NaCl-type zirconium monoarsenide by PBE -> mean atomic volume 20.4 Å³ per atom; vs measured: ZrAs (P63/mmc): volume = 20.16 Å³/atom (diffraction)